First-principles data

Compound	Space group	System	observed	Method	Remark	Result
hexagonal Li₆NAs	No. 187	-	-	PBEsol	doubtful: the gap is so narrow that the bands may be inverted	hole mass (harmonic mean over directions) 0.428 m_e
Sr2MnFeO6	P4/mmm	+1.5% biaxial strain in the (001) plane	-	r²SCAN+rVV10	-	calculated band gap 0.00 eV
SiSn	I-4m2	at 6 GPa	-	PBE	-	volume 20.3 Å³ per atom
tetragonal SrRu₂As₂	No. 139	uniaxial [100] strain of -3%, laterally clamped	-	PBEsol	-	lowest optical phonon at the zone centre (negative if imaginary) 110.9 cm⁻¹
L10 iron palladium	-	pressure: 10 GPa	-	r²SCAN	-	calculated band gap 0.00 eV
Sn3Ge3N8	Pm	+1.5% biaxial strain in the (001) plane	-	BLYP	doubtful	hole mass (harmonic mean over directions) 3.613 m_e
hexagonal YVCo₃Si	No. 191	-	-	PBE	-	volume 14.1 Å³ per atom
tetragonal NaLaZr₂O₆	No. 121	pressure: 4 GPa	-	PBEsol	-	calculated smallest direct gap 3.804 eV
trigonal ordered W₀.₅Mo₀.₅N	No. 156	under uniaxial strain of +2.4% in the [11-20] direction	-	PBEsol	-	density of states within about 0.2 eV of the Fermi level 0.347 states/eV per atom; energy relative to the unstrained cell 9.170 meV/atom; uniaxial stress, positive in tension 12.17 GPa
rhombohedral TaMo	No. 166	+1.5% biaxial strain parallel to (0001)	-	PBEsol	-	density of states within about 0.2 eV of the Fermi level 0.760 states/eV per atom; mean in-plane stress, positive in tension 4.803 GPa
rhombohedral WSSe	No. 160	pressure: 1 GPa	-	PBE+D3(BJ)	-	change in volume -1.804 %
FeMnSSe	R3m	+1.2% biaxial strain in the (10-10) plane	-	vdW-DF	-	net magnetic moment 1.25 μB per atom
rhombohedral Al₄HfZrC₅	No. 160	-3% biaxial strain parallel to (0001)	-	PBEsol	-	strain normal to the (0001) plane 1.394 %
orthorhombic ZrPdSi₂	No. 26	-	-	WC	-	density of states within about 0.2 eV of the Fermi level 0.507 states/eV per atom
trigonal ordered NbWS₃.₅Se₀.₅	No. 156	uniaxial [1-100] strain of +3%, laterally clamped	-	PBE+D3(BJ)	-	calculated band gap 0.00 eV
monoclinic V₂ZrTi₂N₅	No. 8	-	-	PET-OMat-S (machine-learned potential)	-	volume 9.9 Å³ per atom
monoclinic Ti₂TaCo₃	No. 8	under uniaxial strain of -2.4% in the [001] direction	-	PBEsol	-	density of states within about 0.4 eV of the Fermi level 0.993 states/eV per atom; energy relative to the unstrained cell 2.374 meV/atom; uniaxial stress, positive in tension -2.300 GPa
orthorhombic ordered ZrSe₀.₅S₀.₅	No. 44	-	-	PET-MAD-S 1.6 (machine-learned potential)	-	lowest optical phonon at the zone centre (negative if imaginary) 144.4 cm⁻¹
trigonal Rb₄PtPdC₄	No. 164	-3% biaxial strain parallel to (0001)	-	PBEsol	-	calculated band gap 1.39 eV
tetragonal CeMo₂CSi₂	No. 123	(110) plane strained biaxially by +1.5%, remaining dimensions unchanged	-	MACE-MPA-0 (machine-learned potential)	-	energy relative to the unstrained cell 8.345 meV/atom; mean in-plane stress, positive in tension 5.323 GPa
orthorhombic hafnium monosilicide	No. 65	-	-	TPSS	-	density of states within about 0.2 eV of the Fermi level 0.417 states/eV per atom; mean Fermi velocity 5.218 10⁵ m/s
NbSiCSn	P3m1	-	-	r²SCAN	-	volume 16.9 Å³ per atom
trigonal ordered Ga₀.₆₂₅Al₀.₃₇₅Se	No. 156	-	-	PET-OMat-S+D3(BJ) (machine-learned potential)	-	lowest optical phonon at the zone centre (negative if imaginary) 12.78 cm⁻¹
Ga4AsSb3	P-43m	-	-	PBE	-	volume 28.8 Å³ per atom
monoclinic CoCuTe₃	No. 12	-	-	rev-vdW-DF2	-	volume 22.0 Å³ per atom
monoclinic ordered Sn₀.₅Ge₀.₅S₀.₂₅Te₀.₇₅	No. 8	-	-	PBE	-	lattice constant a 7.695 Å; lattice constant b 4.276 Å; lattice constant c 14.28 Å; density 5.758 g/cm³; mean distance to the nearest neighbour 2.824 Å; β of the conventional cell 101.8 °
WTiSe₃Te	-	2D sheet, -0.75% in-plane biaxial strain	-	PBE	-	mean distance to the nearest neighbour 2.583 Å; height between the outermost atoms 3.545 Å; shortest distance from W to its first shell of neighbours 2.554 Å; longest distance from W to its first shell of neighbours 2.736 Å
AlNbC2	P63mc	-	-	MACE-MPA-0+D3(BJ) (machine-learned potential)	-	volume 13.1 Å³ per atom
LaTi2RuO6	Cm	-	-	PBEsol	-	volume 11.8 Å³ per atom
L10 NiZn	-	-	volume = 12.19 Å³/atom (diffraction)	optB88-vdW	-	volume 12.1 Å³ per atom
orthorhombic ZrSnO₄	No. 65	-	-	PBEsol	-	volume 12.5 Å³ per atom
trigonal ordered Sn₀.₃₇₅Si₀.₆₂₅	No. 156	-	-	PET-MAD-S 1.6 (machine-learned potential)	-	shear modulus (Hill average) 35.36 GPa; Young's modulus (Hill average) 89.68 GPa; elastic constant C11 114.3 GPa; elastic constant C12 44.38 GPa; elastic constant C13 30.09 GPa; elastic constant C33 142.9 GPa